Compound	Symmetry	Case	Functional	Result	observed
Li2BeSiS4	I-4	-	HSE06	calculated least direct gap 4.24 eV	-
half-Heusler ZrRuTe	-	-	r2SCAN, of the electrons alone, at long wavelengths	refractive index 3.962; birefringence 0.000	-
LiBaHSe	P4/nmm	-	r2SCAN	net magnetic moment 0.00 μB/atom	-
KInAl2O4	P213	-	r2SCAN	formation energy -2.50 eV/atom	-
Na2BiCuCl6	R3	ion: Na, by: vacancy	the learned potential PET-MAD (on structures that it relaxed and DFT didn't)	migration barrier for Na by vacancies, by a learned potential 0.54 eV; migration barrier for Na by vacancies in all three directions, by a learned potential 0.55 eV	-
La3LuO	Pm-3m	-	PBEsol, at 300 K with vibrations	volume at 300 K with vibrations by PBEsol 26.35 Å³ per atom	-
breithauptite (nickel monoantimonide)	P63/mmc	compare: elements	LDA	volume in LDA 16.38 Å³ per atom; formation energy in LDA -0.325 eV per atom	volume 17.28 Å³/atom (diffraction), formation enthalpy -66.2 kJ/mol, or -0.343 eV/atom (γ)
Li2HgZn	F-43m	-	r2SCAN+rVV10	ratio of the second-greatest to the greatest of the three principal plasma energies 1	-
Ba2ZrNb4O9	P4/mmm	-	r2SCAN with the coupling to phonons	Sommerfeld coefficient γ in r2SCAN 7.03 mJ/(mol K²)	-
CdGa2I2Br6	P-3	-	HSE06	calculated band gap 1.77 eV	-
RbZr3C2O2	P3m1	-	r2SCAN	phonon-limited resistivity at 300 K 22.4 μΩ cm	-
CsZr(OH)5	Cm	-	r2SCAN	net magnetic moment 0.00 μB/atom	-